Calculations on monoclinic MgCoO₂ (magnesium cobalt oxide) (space group Cm, #8) (+0.5% biaxial strain in the (100) plane) with GGA-PBE yield a maximum site-projected spin moment of 2.367 μB, an E_strain of 0.248 meV/atom and an avg. in-plane stress (+ = tension) of 0.811 GPa.

Calculations on Ni2InCrO5 (space group Cmcm) with r²SCAN yield a maximum site-projected spin moment of 3.070 μB.

Calculations on monoclinic Mn₂OS (space group P2₁/m, #11) (-2.4% biaxial strain in the (100) plane) with LDA+U yield a maximum site-projected spin moment of 4.276 μB.

With r²SCAN, we obtain for hexagonal KNiSiO₄ (space group P6₃, #173) a maximum site-projected spin moment of 2.000 μB.

Calculations on monoclinic Lu₂Cu₉Cr₃As₇ (lutetium copper chromium arsenide) (space group Pm, #6) with GGA-PBE yield a maximum site-projected spin moment of 3.290 μB.

Calculations on orthorhombic cerium oxychloride (space group Cmme, #67) with GGA-PBE yield a maximum site-projected spin moment of 0.949 μB.

With PBE+U, we obtain for Eu5Zn2Ga7 (space group Cmcm) a maximum site-projected spin moment of 6.750 μB.

Calculations on cubic CsMoH₃ (cesium molybdenum hydride) (space group Pm3̄m, #221) with GGA-PBE yield a maximum site-projected spin moment of 2.672 μB.

Calculations on monoclinic CaMnTe₂ (calcium manganese telluride) (space group C2/m, #12) (-2.25% uniaxial strain along [010]) with HSE03 yield a maximum site-projected spin moment of 4.476 μB.

With WC, we obtain for FePb2TaO6 (space group Fm-3m) (+2% biaxial strain in the (111) plane) (remark: doubtful) a maximum site-projected spin moment of 3.994 μB. Measurements on unstrained FePb2TaO6 (alloy, R3m) find an ordered moment of 3.08 μB (for Fe, 10 K, neutron powder diffraction).

With PBE+U, we obtain for rhombohedral Ba₄CoRe₂O₁₂ (barium cobalt rhenium oxide) (space group R3̄m, #166) a maximum site-projected spin moment of 2.740 μB.

Calculations on CdCl2-type nickel dichloride with TASK yield a maximum site-projected spin moment of 1.631 μB. As measured, it has an ordered moment of 2.11 μB (CdCl2 type, for Ni).